Q: What does PET-OMat-S (machine-learned potential) give for Sb incorporated on the Sn sublattice in Cu2FeSnS4 (CFTS) [Fmm2] (1 in 4)?
A: The substitution energy E_sub is 0.9 eV.

Q: What does GGA-PBEsol give for a (11-20) slab of wurtzite gallium arsenide [P63mc] (4.0 Å film)?
A: The electron affinity (EA) is 3.8 eV.
Experimentally, GaAs (F-43m) has an electron affinity of 4.07 eV (300 K).

Q: What does SevenNet-l3i5 (machine-learned potential) give for Zn3Si2GeP6 [P31m]?
A: The B0 is 60 GPa.

Task: estimate the GGA-PBE result for neutral interstitial H in B1 strontium sulfide (32-atom cell).
Answer: cell spin magnetic moment 1 μB and highest spin magnetic moment among all atomic sites 0.146 μB

Q: What does r²SCAN give for the (010) surface of monoclinic NaOH [P21/m] (8.4 Å film)?
A: The ionization potential is 4.5 eV.

Task: estimate the GGA-PBE result for a (101)-oriented film of intermetallic MnGa (about 9 Å thick ({111} on the underlying cubic axes), with Hg for the outermost Ga).
Answer: vacuum work function 4.5 eV

Task: estimate the GGA-PBE result for Sn3PbSeS3 [P4/mmm].
Answer: ρ 5.856 g/cc, average nearest-neighbor distance 2.967 Å, cell parameter a 5.934 Å, lattice parameter c 5.947 Å, mean Pb–neighbor distance (6 nearest neighbors) 2.969 Å and mean Sn–neighbor distance (6 nearest neighbors) 2.969 Å

Q: What does r²SCAN give for Se incorporated on the Cl sublattice in antiperovskite Na3OCl (1 in 8)?
A: The cell parameter a is 4.470 Å, the average distance from the dopant site to its 12 nearest neighbors is 3.093 Å and the lattice volume change on a per-atom basis is 0.876 %.

Q: What does GGA-PBE give for a (1 1 0) slab of B1 barium sulfide (8.9 Å film) (remark: doubtful: it includes the strain energy of another functional's geometry)?
A: The specific surface energy is 0.6 J/m^2.

Task: estimate the r2SCAN+D3(BJ) result for Al3InAs2Sb2 [Fmm2].
Answer: calculated band gap 0.9 eV

Q: What does PW91 give for PtSe2O5 [C2/c]?
A: The effective mass of electrons is 1.68 mₑ.

Q: What does PET-OMAD-S (machine-learned potential) give for Hf incorporated on the Ta sublattice in TiTaSi2 (titanium tantalum silicide) [P-6m2] (1 in 9)?
A: The substitution energy E_sub is -0.1 eV.

Task: estimate the GGA-PBE result for a (1 0 0) slab of GeSiO4 [P21] (13.2 Å film).
Answer: calculated band gap 1.1 eV

Q: What does GGA-PBEsol give for intermetallic Y3Ru [Pnma]?
A: The cell parameter a is 7.227 Å, the unit cell dimension b is 9.075 Å, the lattice parameter c is 6.256 Å, the ρ is 5.954 g/cc, the average nearest-neighbor distance is 2.755 Å and the shortest interatomic distance is 2.693 Å.
In the lab, it shows a = 7.325, b = 9.256, c = 6.337 Å (single crystal, single-crystal X-ray diffraction, on the paper's own axes).

Task: estimate the GGA-PBE result for a (110)-oriented film of In2TeSe (about 9 Å thick ({100} on the underlying cubic axes)).
Answer: cell parameter a 6.103 Å, unit cell dimension b 6.157 Å, average nearest-neighbor distance 2.920 Å and height difference Δz between the highest and lowest atoms 6.815 Å

Q: What does GGA-PBE give for YInSc2Al2N6 [C2] (remark: doubtful)?
A: The effective mass of electrons is 0.52 mₑ.

Q: What does GGA-PBE give for MgCd2Zn3O6 (magnesium cadmium zinc oxide) [Pm] (remark: doubtful: the cell and its end members may not have kept one structure)?
A: The energy relative to the composition-weighted average of MgZnO2 and CdZnO2 in their Pm forms is 42.97 meV/atom.

Q: What does GGA-PBEsol give for Si substituting for Al in AlB2P2As [Imm2] (1 in 5)?
A: The substitution energy E_sub is 0.9 eV.

Q: What does DFT-LDA give for a 2D slab of 1T-tin diselenide (1 layer) (remark: doubtful: it includes the strain energy of another functional's geometry)?
A: The formation energy from the elements is -0.3 eV per atom.

Task: estimate the RPBE result for a (1 0 0) slab of MnP-type platinum silicide (5.7 Å film) (remark: doubtful: it includes the strain energy of another functional's geometry).
Answer: specific surface energy 1.4 J/m^2

Task: estimate the optB88-vdW result for a 2D slab of TaTe2 (tantalum ditelluride) [P63/mmc] (1 layer).
Answer: vacuum work function 3.9 eV

Q: What does MACE-MPA-0 (machine-learned potential) give for a neutral vacancy on the Cu sublattice in L10 NiCu (32-atom cell, Ni-rich)?
A: The energy of formation is 1.6 eV.

Q: What does MACE-MPA-0 (machine-learned potential) give for C incorporated on the N sublattice (next to 3 Ge and 1 Zr) in Zr3Ge3N8 [R-3m] (1 in 16)?
A: The substitution energy E_sub is 2.1 eV.

Task: estimate the PBE+D3(BJ) result for a neutral S vacancy (site 4 of 7) in NbW3S7Se [P3m1] (36-atom cell).
Answer: D(E) averaged from about 0.4 eV below to about 0.4 eV above EF 0.195 states/eV per atom